Computed values

Crystal & Space group & Case & Theory & Remark & Result & experiment \\
\hline
Sr3TaVO8 & R3m & - & r2SCAN & without LO-TO splitting & top optical phonon 927 cm-1 & - \\
Be2SnSiAs4 & I-4 & +1.6% biaxial strain in the (110) plane, other dimensions held & HISS & - & theoretical smallest direct gap 1.906 eV; energy relative to the unstrained cell 6.394 meV/atom; mean in-plane stress, positive in tension 3.062 GPa & - \\
Ca$_4$AsP$_{11}$ & No. 1 & - & PBEsol & - & volume 21.1 Å³/atom & - \\
Li$_2$TlInI$_4$ & No. 10 & - & PBEsol & without LO-TO splitting & top optical phonon 212 cm-1 & - \\
Rb2SeCl6 & Fm-3m & - & HSE06 & - & theoretical band gap 3.41 eV & - \\
TaV$_2$N$_3$ & No. 123 & - & WC & - & theoretical band gap 0.00 eV & - \\
K2GaH5 & P4/mmm & on the lattice of K2AlH5 & N12 & - & lowest optical phonon at the zone centre (negative if imaginary) 86.90 cm⁻¹ & - \\
Cu2ScAlCl8 & C2 & - & r2SCAN & - & mean electronic relative permittivity 3.152; long-wavelength refractive index (mean over directions) 1.775 & - \\
CuCd$_2$InSe$_4$ & No. 8 & +2% biaxial strain in the (010) plane, other dimensions held & PBEsol & - & theoretical band gap 0.00 eV & unstrained CuCd2InSe4 (alloy, F-43m): band gap = 1.05 eV \\
Ca2HfNbN4 & P2/m & - & PBEsol & - & bulk modulus 193 GPa & - \\
Ca$_2$ZnNSb & No. 123 & - & PET-MAD-S 1.6 (machine-learned potential) & without LO-TO splitting & top optical phonon 546 cm-1 & - \\
TiCoAg & No. 107 & - & HSE06 & - & volume 14.4 Å³/atom & - \\
Zr2CSb & P63/mmc & - & CHGNet 0.3.0 (machine-learned potential) & without LO-TO splitting & top optical phonon 407 cm-1 & - \\
Al$_7$NP$_6$ & No. 119 & - & r2SCAN & - & energy of formation -0.75 eV/atom & - \\
HgGaSSe & No. 160 & - & r2SCAN+D3(BJ) & without LO-TO splitting & top optical phonon 302 cm-1 & - \\
CsBa$_2$TaO$_5$ & No. 71 & - & r2SCAN & - & mean electron mass 0.93 m_e & - \\